Computed values

compound	symmetry	case	method	remark	atomic volume [Å³/atom]	experiment
monoclinic silica (SiO2)	C2/c, No. 15	-2.25% biaxial strain in the (001) plane	non-SCC DFTB (tight binding)	-	13	unstrained SiO2 (C2/c): volume 17.22 Å³/atom (diffraction)
ZrGe3O8	C222	-	PET-OMat-S (machine-learned potential)	-	12	-
monoclinic ordered Ge0.9375Si0.0625	Pm, No. 6	-	GFN1-xTB (tight binding)	-	24	-
face-centered cubic rhodium	-	-	DFT-PBEsol	-	14	volume 13.75 Å³/atom (diffraction)
orthorhombic ordered PtGe0.5Si0.5	Pmc21, No. 26	-3% biaxial strain in the (001) plane	DFT-r2SCAN	-	15	-
orthorhombic Ni6Co3FeMn2	Pmm2, No. 25	+1.6% biaxial strain in the (001) plane	MACE-MPA-0 (machine-learned potential)	-	12	-
defect chalcopyrite mercury thiogallate	-	+1% biaxial strain in the (001) plane	MACE-MPA-0 (machine-learned potential)	-	24	unstrained HgGa2S4 (I-4): volume 22.21 Å³/atom (diffraction)
Cs2AgInCl6 double perovskite	Fm-3m	-	r2SCAN+D3(BJ)+SOC	-	29	volume 28.68 Å³/atom (213 K, diffraction)
monoclinic BeMgS4	P21/c, No. 14	-	PET-MAD-S 1.6 (machine-learned potential)	-	16	-
wurtzite zinc selenide	P63mc, No. 186	-	Stillinger-Weber (force field)	-	23	volume 22.39 Å³/atom (diffraction)
tetragonal GaAu2	I4/mmm, No. 139	-	DFT-PBEsol	-	17	GaAu2 (Cmc21): volume 16.81 Å³/atom (diffraction)
hexagonal Ni6Si2Ge	P-6, No. 174	at 15 GPa	DFT (LDA)	-	10	-
rhombohedral BiCuSe2	R-3m, No. 166	-	DFT-PBEsol	-	22	-
cubic Cd3Na2Te4	P-43m, No. 215	at 0.5 GPa	DFT-PBEsol	-	33	-
tetragonal ZrNb3O8	I-42m, No. 121	-	DFT-PBEsol	-	11	-
orthorhombic Ta2HfVGe2	Amm2, No. 38	at 6 GPa	DFT-r2SCAN	-	16	-
trigonal ordered Al0.5Ga0.5Sb	P3m1, No. 156	-	DFT-PBEsol	-	29	-
rhombohedral In3Au2Pd	R3m, No. 160	at 8 GPa	DFT-r2SCAN	-	21	-
trigonal Al2CdCSi	P3m1, No. 156	at 3 GPa	DFT-PBE	-	17	-
orthorhombic Cu2Li2NCl	Immm, No. 71	+0.5% biaxial strain in the (010) plane	SevenNet-l3i5 (machine-learned potential)	-	16	-
geikielite (magnesium titanate)	-	at 9 GPa	rigid-ion Morse (force field)	-	10	MgTiO3 (R-3) at ambient pressure: volume 10.25 Å³/atom (diffraction)
orthorhombic ordered W0.6Mo0.4N	Amm2, No. 38	-	PET-OMat-S (machine-learned potential)	-	10	-
NiAs-type nickel antimonide	-	-	DFT-PBEsol	-	17	volume 17.22 Å³/atom (diffraction)
monoclinic ordered Co2Hf0.5Zr0.5Si2	C2/m, No. 12	-0.75% biaxial strain in the (100) plane	PET-OMAD-S (machine-learned potential)	-	13	-
In3PSb2	Imm2	-0.75% uniaxial strain along [100]	DFT-PBEsol	-	31	-
HfMoO5	Pm	-	PET-MAD-S 1.6 (machine-learned potential)	-	13	-
hexagonal NiFe7	P-6m2, No. 187	-	PET-OMat-S (machine-learned potential)	-	10	-
AgMnO2	P63/mmc	-	PET-OMat-S (machine-learned potential)	not the ground state	13	-
cubic VSi	F-43m, No. 216	-	MACE-MPA-0 (machine-learned potential)	-	22	-
LuAuSn	F-43m	at 2 GPa	DFT-PBEsol	-	23	LuAuSn (F-43m) at ambient pressure: volume 23.58 Å³/atom (diffraction)
hexagonal ordered Hf0.5Zr0.5N	P-6m2, No. 187	-	optB88-vdW	-	12	-
tetragonal ordered CdS0.5Se0.5	P-4m2, No. 115	-	Stillinger-Weber (force field)	-	26	-